Computed values

According to DFT-PBEsol, CuNi (space group Pmma) has an elastic Debye temperature of 417.4 K.
At the HISS+SOC level, InAsS₄ (space group I4̄) shows an elastic Debye temperature of 203.9 K.
According to DFT-r2SCAN, RhPd₅ (space group Cmmm) has an elastic Debye temperature of 293.2 K.
At the DFT-PBEsol level, NbAs (space group Cmcm) shows an elastic Debye temperature of 449.1 K. In experiments on NbAs (Weyl semimetal phase, I41md), the Debye temperature is 450 K (single crystal, calorimetric, thermal relaxation calorimetry).
According to DFT-r2SCAN, Au2PbGa2 (space group P63/mmc) (remark: doubtful) has an elastic Debye temperature of 142.0 K.
At the DFT-PBEsol level, LaHfPO₆ (space group P312) (on the lattice of LaHfSbO6) shows an elastic Debye temperature of 370.6 K.
According to EAM (force field), Cu₄Ag₂Al₉ (space group C2/m) has an elastic Debye temperature of 357.1 K.
According to DFT-PBEsol, PtCuPTe₂ (space group Cmc2₁) has an elastic Debye temperature of 230.4 K.